Formula, Space group, Case, Method, Atomic volume [A^3/atom], experimental value
Cu3S2Se, "R3m, no. 160", -, N12, 18, -
InAl3SbAs3, "Pmm2, no. 25", -, SCAN, 26, -
MnAgF6, "R-3, no. 148", -, PBEsol, 13, -
Ca3MnBi2O9, "P-3m1, no. 164", -, HSEsol, 13, -
NaPtO6I, P312, -, r2SCAN, 13, -
Sc3Ti5N8, "R-3m, no. 166", -, PBEsol, 10, -
Ti4Ir2Si3Ge, "Amm2, no. 38", -, HSE06, 15, -
UAu2, Cmmm, +1% biaxial strain in the (001) plane, LDA, 19, unstrained UAu2 (P-3m1): volume 20.30 Å³/atom (diffraction)
Al3PAs2, "P-3m1, no. 164", -, PET-OMat-S (machine-learned potential), 18, -
CrB-type YGe, "Cmcm, no. 63", -, LDA, 21, -
Ti2MnCoSb2, "R3m, no. 160", -, BEEF-vdW, 18, -
K2MgCoH6, "P-3m1, no. 164", at 10 GPa, HSE06, 11, -
Ti2W2N3, I4/mmm, -, PBEsol, 11, -
Sn2TeSe6, "C2/m, no. 12", -, r2SCAN+rVV10, 27, -
TiPtTe4, "P2/m, no. 10", -, r2SCAN+D3(BJ), 27, -
HfPd2In, P4/mmm, +1.6% biaxial strain in the (001) plane, PBEsol, 18, -
CsCrSe2, "R-3m, no. 166", -, PET-OMat-S (machine-learned potential), 27, -
orthorhombic strontium zirconium oxide, "Pnma, no. 62", +2.4% uniaxial strain along [100], rigid-ion Morse (force field), 14, unstrained SrZrO3 (Pnma): volume 13.79 Å³/atom (diffraction)
Si2CAs4, Aea2, -, HSE06, 24, -
Fr3CuAg2Bi2, "C2/m, no. 12", -, PET-MAD-S 1.6 (machine-learned potential), 39, -
W5MoNi2, P-4m2, -, r2SCAN, 15, -
α-carbon monoxide, -, -, PET-OMAD-S+D3(BJ) (machine-learned potential), 21, -
Sc3Ni2Hg, "P4/mmm, no. 123", -, PET-OMat-S (machine-learned potential), 18, -
C3H6N2S, "P21/c, no. 14", -, r2SCAN+D3(BJ), 9, "volume 9.55 Å³/atom (120 K, diffraction)"
SrNb2O5, Cmmm, -, HISS, 12, -
La4IrRh3Au2, "Cm, no. 8", +2.25% uniaxial strain along [100], r2SCAN, 23, -
Ge5Si7C4, "Pm, no. 6", -, GFN1-xTB (tight binding), 17, -
Ge3C2, "I-4m2, no. 119", -, r2SCAN+rVV10, 15, -
potassium tetrachloroplumbate(II), "C2/m, no. 12", -0.8% biaxial strain in the (001) plane, HSE06, 32, -
Ag2Sb2SeS5, Cm, at 3 GPa, PBEsol, 22, -
C6Br4S4, "P21/c, no. 14", -, r2SCAN+D3(BJ), 22, -
Ga2SbP3, "P3m1, no. 156", -, MACE-MPA-0 (machine-learned potential), 25, -